{"formula": "PbCeN", "sg": "P4/nmm", "xc": "r²SCAN", "cell volume per atom [Å^3/atom]": 22.6}
{"formula": "Ba2Ag2Te3", "sg": "C2/m", "xc": "r²SCAN+rVV10", "cell volume per atom [Å^3/atom]": 34.0}
{"formula": "Nb54B", "sg": "P4/mmm", "case": "spin-unpolarized", "xc": "r²SCAN", "cell volume per atom [Å^3/atom]": 17.9}
{"formula": "TlAl16Sb15O48", "sg": "R3", "xc": "optB86b-vdW", "cell volume per atom [Å^3/atom]": 14.1}
{"formula": "K2HfSe3", "sg": "C2/m", "xc": "r²SCAN+rVV10", "cell volume per atom [Å^3/atom]": 27.8}
{"formula": "MnNi4Zn3", "sg": "R-3m", "xc": "r²SCAN", "cell volume per atom [Å^3/atom]": 11.8}
{"formula": "Ca2Cu2Ge3", "sg": "Cmcm", "xc": "r²SCAN", "cell volume per atom [Å^3/atom]": 18.9}
{"formula": "NbSeS", "sg": "Pnma", "xc": "r²SCAN+rVV10", "cell volume per atom [Å^3/atom]": 21.1}
{"formula": "Li2CuP", "sg": "P63/mmc", "xc": "optB86b-vdW", "cell volume per atom [Å^3/atom]": 13.4, "experiment": "volume 13.67 Å³/atom (150 K, diffraction)"}
{"formula": "Co4Pt", "sg": "I4/m", "xc": "r²SCAN", "cell volume per atom [Å^3/atom]": 11.9}
{"formula": "cubic SrVO3", "sg": "Pm-3m", "xc": "r²SCAN+U", "cell volume per atom [Å^3/atom]": 11.4, "experiment": "volume 11.33 Å³/atom (diffraction)"}
{"formula": "ScMoO4", "sg": "Pbcn", "xc": "r²SCAN", "cell volume per atom [Å^3/atom]": 11.5}
{"formula": "AlB2-type BaGa2", "sg": "P6/mmm", "xc": "r²SCAN", "cell volume per atom [Å^3/atom]": 28.9}
{"formula": "Sr2ZnN2", "sg": "I4/mmm", "xc": "HSE06", "cell volume per atom [Å^3/atom]": 19.0, "experiment": "volume 19.24 Å³/atom (diffraction)"}
{"formula": "CdSiP2", "sg": "I-42d", "xc": "r²SCAN+rVV10", "cell volume per atom [Å^3/atom]": 21.1}
{"formula": "SrNiIn4", "sg": "Cmcm", "xc": "r²SCAN+rVV10", "cell volume per atom [Å^3/atom]": 23.1}
{"formula": "Ag2CdIn2S5", "sg": "C2221", "xc": "r²SCAN", "cell volume per atom [Å^3/atom]": 24.8}
{"formula": "Rb3BiBr6", "sg": "Pnma", "xc": "r²SCAN+rVV10", "cell volume per atom [Å^3/atom]": 36.9}
{"formula": "CaPt5As", "sg": "R-3", "xc": "r²SCAN", "cell volume per atom [Å^3/atom]": 17.4}
{"formula": "chalcostibite CuSbS2", "xc": "r²SCAN+rVV10", "cell volume per atom [Å^3/atom]": 20.6, "experiment": "volume 20.70 Å³/atom (diffraction)"}
{"formula": "TaON", "sg": "P21/c", "case": "spin-unpolarized", "xc": "r²SCAN", "cell volume per atom [Å^3/atom]": 13.0, "experiment": "TaON (C2/m): volume 13.51 Å³/atom (diffraction)"}
{"formula": "murchisite (Cr5S6)", "xc": "r²SCAN", "cell volume per atom [Å^3/atom]": 16.6, "experiment": "volume 16.21 Å³/atom (diffraction)"}
{"formula": "cubic SrCl2", "xc": "r²SCAN", "cell volume per atom [Å^3/atom]": 28.5, "experiment": "volume 28.23 Å³/atom (diffraction)"}
{"formula": "Pd4ZnSi", "sg": "Pnma", "xc": "r²SCAN", "cell volume per atom [Å^3/atom]": 14.2}
{"formula": "KLiSe", "sg": "P4/nmm", "xc": "r²SCAN", "cell volume per atom [Å^3/atom]": 24.4, "experiment": "volume 24.62 Å³/atom (diffraction)"}
{"formula": "rhombohedral PbZrO3", "sg": "R3m", "xc": "r²SCAN", "cell volume per atom [Å^3/atom]": 14.7, "experiment": "PbZrO3 (Pbam): volume 14.25 Å³/atom (300 K, diffraction)"}
{"formula": "Cu7Ge", "sg": "Fm-3m", "xc": "GGA-PBEsol", "cell volume per atom [Å^3/atom]": 11.7}
{"formula": "Sr2PtAs2", "sg": "Cmc21", "xc": "r²SCAN", "cell volume per atom [Å^3/atom]": 25.7}
{"formula": "KBiSe2", "sg": "R-3m", "xc": "r²SCAN", "cell volume per atom [Å^3/atom]": 30.6, "experiment": "volume 30.22 Å³/atom (298 K, diffraction)"}
{"formula": "Yb", "sg": "Fm-3m", "xc": "r²SCAN", "cell volume per atom [Å^3/atom]": 35.1, "experiment": "volume 41.28 Å³/atom (diffraction)"}
{"formula": "DySbTe3", "sg": "R3m", "xc": "rev-vdW-DF2", "cell volume per atom [Å^3/atom]": 33.1}
{"formula": "Ga3Al8BP12", "sg": "P1", "xc": "B3LYP", "cell volume per atom [Å^3/atom]": 20.1}